At the r2SCAN level, Ba₃Pd₄Sn₂ (space group No. 12) shows a modulus of elasticity in shear of 18.1 GPa, a tensile modulus of 48.8 GPa, a Poisson's ratio of 0.35, a crystallographic density D_x of 7.26 g cm⁻³, a B of 53.2 GPa and a universal anisotropic index of 0.78.

According to r2SCAN+rVV10, Pb₃O₂(OH)Cl (space group No. 26) has a modulus of elasticity in shear of 14.1 GPa, a tensile modulus of 37.0 GPa, a Poisson's ratio of 0.31, a crystallographic density D_x of 7.82 g cm⁻³, a B of 32.3 GPa and a universal anisotropic index of 1.7.

At the r2SCAN level, Mn₁₂Zn₄CN₃ (space group No. 123) shows a modulus of elasticity in shear of 83.6 GPa, a tensile modulus of 205 GPa, a Poisson's ratio of 0.23, a crystallographic density D_x of 6.53 g cm⁻³, a B of 126 GPa and a universal anisotropic index of 0.09.

According to r2SCAN, Ag₄GaAl₇ (space group No. 164) has a modulus of elasticity in shear of 30.9 GPa, a tensile modulus of 83.7 GPa, a Poisson's ratio of 0.35, a crystallographic density D_x of 5.81 g cm⁻³, a B of 94.6 GPa and a universal anisotropic index of 0.99.

According to r2SCAN+rVV10, gamma-diindium trisulfide (space group No. 164) has a modulus of elasticity in shear of 21.2 GPa, a tensile modulus of 54.2 GPa, a Poisson's ratio of 0.28, a crystallographic density D_x of 4.78 g cm⁻³, a B of 33.3 GPa and a universal anisotropic index of 3.0. As measured, it has a density of 4.75 g/cm³ (γ, layered, stabilised with As). As measured, In2S3 (I41/amd) has a bulk modulus of 57 GPa (powder, 300 K, synchrotron X-ray diffraction in a diamond anvil cell).

According to r2SCAN, GdRh₃B₂ (space group No. 191) has a modulus of elasticity in shear of 68.6 GPa, a tensile modulus of 186 GPa, a Poisson's ratio of 0.36, a crystallographic density D_x of 10.3 g cm⁻³, a B of 214 GPa and a universal anisotropic index of 8.3.

At the r2SCAN level, CaNi₂Ge (space group No. 194) shows a modulus of elasticity in shear of 40.7 GPa, a tensile modulus of 105 GPa, a Poisson's ratio of 0.29, a crystallographic density D_x of 5.49 g cm⁻³, a B of 75.6 GPa and a universal anisotropic index of 2.4.

At the r2SCAN level, BaC₂O₂N₂ (barium cyanate) (space group No. 167) shows a modulus of elasticity in shear of 12.5 GPa, a tensile modulus of 34.6 GPa, a Poisson's ratio of 0.39, a crystallographic density D_x of 3.72 g cm⁻³, a B of 41.9 GPa and a universal anisotropic index of 14.

At the r2SCAN+rVV10 level, Li₂BeSiTe₄ (space group No. 82) shows a modulus of elasticity in shear of 15.9 GPa, a tensile modulus of 41.4 GPa, a Poisson's ratio of 0.30, a crystallographic density D_x of 4.30 g cm⁻³, a B of 34.6 GPa and a universal anisotropic index of 1.3.

At the r2SCAN level, Sc2Rh5GeB2 (space group P4/mbm) shows a modulus of elasticity in shear of 105 GPa, a tensile modulus of 271 GPa, a Poisson's ratio of 0.29, a crystallographic density D_x of 8.83 g cm⁻³, a B of 217 GPa and a universal anisotropic index of 0.06.

At the r2SCAN level, Hf2FeSi (space group Cmcm) shows a modulus of elasticity in shear of 76.3 GPa, a tensile modulus of 195 GPa, a Poisson's ratio of 0.28, a crystallographic density D_x of 11.1 g cm⁻³, a B of 144 GPa and a universal anisotropic index of 1.6.

At the r2SCAN level, Sc₄CoRh₂Ga (space group No. 166) shows a modulus of elasticity in shear of 55.9 GPa, a tensile modulus of 145 GPa, a Poisson's ratio of 0.29, a crystallographic density D_x of 6.29 g cm⁻³, a B of 118 GPa and a universal anisotropic index of 0.03.